rhombohedral lanthanum ferrite [R-3c] | DFT-r2SCAN | net magnetic moment μ: 1.0 μ_B/atom; vs lab value: LaFeO3 (orthorhombic perovskite, Pnma): saturation moment per atom 0.0088 μB (single crystal, in a saturating field, weak ferromagnetic moment of canted antiferromagnet)
Fe3CoPdNi (010) [Amm2], film thickness 3.6 Å | DFT (LDA) | net magnetic moment μ: 1.9 μ_B/atom
Heusler VMn2Al [Fm-3m], (110) surface, 8.1 Å film | DFT-PBEsol (remark: doubtful) | net magnetic moment μ: 0.7 μ_B/atom
CsCl-type MnPd (110), film thickness 17.4 Å | LDA (VWN) (remark: not the ground state) | net magnetic moment μ: 2.2 μ_B/atom
FeSb2 (iron diantimonide) [Pnnm], (010) slab, film thickness 13.0 Å | DFT-PBE | net magnetic moment μ: 0.4 μ_B/atom
Fe2RhCo [Cmcm] | DFT-PBE | net magnetic moment μ: 2.1 μ_B/atom
FePd (iron palladium) [R-3m], (11-20) slab, film thickness 6.7 Å | DFT (LDA) | net magnetic moment μ: 1.6 μ_B/atom
L10 NiFe (110), film thickness 5.2 Å | DFT-PBEsol | net magnetic moment μ: 1.7 μ_B/atom
FePdPb4 [I422] | DFT-PBE | net magnetic moment μ: 0.4 μ_B/atom
MnAlGe, (001) film, about 12 Å thick, with Ga for the outermost Al | DFT-PBE | net magnetic moment μ: 0.8 μ_B/atom
MnCoF4 [Cmmm], (100) surface, 10.1 Å film | DFT-PBEsol (remark: not the ground state) | net magnetic moment μ: 1.3 μ_B/atom
Na2ReI4Br2, nanosheet | DFT-HSE06 | net magnetic moment μ: 0.3 μ_B/atom
HfTiVN3 (010) [Imm2], film thickness 8.7 Å | DFT-r2SCAN (remark: doubtful) | net magnetic moment μ: 0.2 μ_B/atom
TiRuV2O6 [R3] | revPBE | net magnetic moment μ: 0.4 μ_B/atom
B19 TiAu [Pmma], (110) surface, 7.3 Å film | DFT-r2SCAN | net magnetic moment μ: 0.5 μ_B/atom
CdCl2-type nickel(II) chloride, nanosheet, 3-layer | DFT-r2SCAN | net magnetic moment μ: 0.7 μ_B/atom
NiAu (10-10) [R-3m], film thickness 4.1 Å | DFT-PBE | net magnetic moment μ: 0.4 μ_B/atom
FeCoPt (100) [Imm2], film thickness 3.9 Å | DFT-PBEsol | net magnetic moment μ: 1.8 μ_B/atom
FeCo4 (110) [I4/mmm], film thickness 5.2 Å | revPBE | net magnetic moment μ: 2.0 μ_B/atom
vanadium dioxide(B), (100) slab, film thickness 5.7 Å | DFT-r2SCAN | net magnetic moment μ: 0.3 μ_B/atom
VTaO4 [Cmmm] | DFT-r2SCAN | net magnetic moment μ: 0.3 μ_B/atom
MnCoPdNi (110) [Pmm2], film thickness 8.5 Å | revPBE | net magnetic moment μ: 1.6 μ_B/atom
FeCo2, (001)-oriented film, film thickness ca. 8 Å, {0001} surface in the underlying hexagonal setting, Ru substitution at the outermost Fe positions | DFT-PBEsol | net magnetic moment μ: 1.5 μ_B/atom
MnPS3 (manganese phosphorus trisulfide) [C2/m], nanosheet, 2-layer | DFT-HSE06 (remark: not the ground state) | net magnetic moment μ: 1.0 μ_B/atom
Fe3Ni2 (100) [C2/m], film thickness 5.7 Å | DFT-PBEsol | net magnetic moment μ: 1.9 μ_B/atom
L12 Fe3Pt [Pm-3m] | LDA (VWN) | net magnetic moment μ: 1.9 μ_B/atom; vs lab value: Fe0.75Pt0.25 (alloy, Fm-3m): saturation moment per atom 2.27 μB (experiment)
Co (cobalt), (111)-oriented film, roughly 8 Å in thickness, outermost Co sites occupied by Fe | DFT-PBEsol | net magnetic moment μ: 2.1 μ_B/atom
KRbMn2F6 [Fm-3m] | PBEsol+U (remark: not the ground state) | net magnetic moment μ: 1.0 μ_B/atom
FeSi-type manganese monosilicide (001), film thickness 9.0 Å | DFT-PBE | net magnetic moment μ: 0.8 μ_B/atom
AlVSe2S2 [Pm] | DFT (LDA) | net magnetic moment μ: 0.0 μ_B/atom
Gd2O3 (gadolinia), (0001)-oriented film, roughly 12 Å in thickness, outermost O sites occupied by S | DFT-PBEsol | net magnetic moment μ: 2.8 μ_B/atom
Mg2CeLa (110) [Fm-3m], film thickness 5.4 Å | DFT (LDA) (remark: doubtful) | net magnetic moment μ: 0.2 μ_B/atom